DFT results

When FeMnNi (I4mm, No. 107) is calculated with MACE-MPA-0 (machine-learned potential), the atomic volume is 11.4 Å^3/atom. When IrNi2Ge4 (R-3m) is calculated with r²SCAN+rVV10, the atomic volume is 15.0 Å^3/atom. In the lab, MoP (P-6m2) shows a volume of 14.35 Å³/atom (diffraction). When MoP (P-6m2) is calculated with HISS, the atomic volume is 13.9 Å^3/atom. When Sc6Zn2CO (Fm-3m) is calculated with SevenNet-0 (machine-learned potential), the atomic volume is 17.2 Å^3/atom. As measured, unstrained CdS (P63mc) has a volume of 25.12 Å³/atom (diffraction). When wurtzite cadmium(II) sulfide (uniaxial strain ε = -2% along [0001]) is calculated with MACE-MPA-0 (machine-learned potential), the atomic volume is 26.1 Å^3/atom. We ran GGA-PBEsol on MgCd3S3Te (Pmn2_1, No. 31) (remark: doubtful: two programs disagree under PBEsol) and found that its atomic volume is 26.3 Å^3/atom. We ran GGA-PBEsol on K3AgCl4 (Cmmm, No. 65) and found that its atomic volume is 27.3 Å^3/atom. When Al5P2AsSb2 (R3m) (-3% biaxial strain in the (0001) plane) is calculated with PET-OMat-S (machine-learned potential), the atomic volume is 23.8 Å^3/atom. Measurements on unstrained GeO2 (P3221) find a volume of 13.53 Å³/atom (diffraction). We ran GGA-PBEsol on quartz-type germanium oxide (under biaxial strain of -3% in the (0001) plane) and found that its atomic volume is 13.0 Å^3/atom. Measurements on unstrained Sc2Si2O7 (C2/m) find a volume of 11.47 Å³/atom (diffraction). When thortveitite (Sc2Si2O7) (C2/m) (-1.5% biaxial strain in the (100) plane) is calculated with DFT-LDA, the atomic volume is 11.0 Å^3/atom. As measured, MgCO3 (R-3c) at ambient pressure has a volume of 9.31 Å³/atom (297 K, diffraction). When magnesite (MgCO3) (R-3c) (at 5 GPa) is calculated with DFT-LDA, the atomic volume is 8.6 Å^3/atom. We ran GGA-PBEsol on YLuTaAsO8 (I-4m2) and found that its atomic volume is 13.5 Å^3/atom. When chromium aluminum carbide (C2/m, No. 12) is calculated with GGA-PBEsol, the atomic volume is 11.0 Å^3/atom. When Cd2Sn2AsP2Sb (C2, No. 5) is calculated with SG4, the atomic volume is 27.8 Å^3/atom. We ran r²SCAN on Ta2NbAl9 (Fmmm, No. 69) and found that its atomic volume is 15.7 Å^3/atom. When Ba2PtO4 (Pbam, No. 55) is calculated with vdW-DF-cx, the atomic volume is 15.9 Å^3/atom.